First-principles data

With r²SCAN, we obtain for ordered Si0.5Ge0.5 (Pmma) an energy relative to zinc blende of -3.49 meV atom⁻¹. With optB88-vdW, we obtain for CsRbAuP (P21/m) a directional harmonic mean hole mass ⟨1/m_h*⟩⁻¹ of 1.061 mₑ. With r²SCAN, we obtain for Al3Sr2Zn (R-3m) (remark: doubtful) a resistivity–mean free path product in the basal plane of 11.61 10⁻¹⁶ Ω m². With HSEsol, we obtain for Cd2Zn2Se3Te (Cm) a V/N of 26.4 A^3/atom. With HSE06, we obtain for AlO2PS2 (P1) a ρ of 2.174 g/cc, an avg. NN distance r_NN of 1.732 Å, a cell parameter a of 5.195 Å, a lattice parameter b of 5.459 Å, a lattice constant c of 5.486 Å and an average distance from the Al site to its 2 nearest neighbors of 1.752 Å. Calculations on Ta2Cu (P21/m) with HSE06 (remark: without LO-TO splitting) yield a top zone-centre optical mode of 207 cm^-1. With PBEsol, we obtain for Hf4InMgN2 (P-6m2) a density of states within about 0.2 eV of the Fermi energy of 0.414 states/eV per atom, a G_VRH of 84.35 GPa, an aggregate Young's modulus Y (VRH) of 209.4 GPa, an elastic constant C11 of 260.9 GPa, an elastic constant C12 of 63.53 GPa and an elastic constant C13 of 89.16 GPa. Calculations on PbRb2Sb2 (Ibam) with r²SCAN (remark: doubtful) yield a directional harmonic mean hole mass ⟨1/m_h*⟩⁻¹ of 1.050 mₑ. Calculations on ordered Cs0.25Rb0.25Li0.5Cl (Amm2) with HSE06 yield a calculated E_gap of 6.52 eV. With HSE06, we obtain for tetrataenite (FeNi) (-3% uniaxial strain along [100]) (remark: without LO-TO splitting) a top zone-centre optical mode of 266 cm^-1. With DD-r2SCANH, we obtain for Ag2K2S4Th (C2/m) a calculated E_gap of 3.06 eV. Experiment gives GaP (F-43m) at ambient pressure a volume of 20.24 Å³/atom (diffraction). With GFN1-xTB (tight binding), we obtain for 2H-GaP (at 1 GPa) a V/N of 22.2 A^3/atom.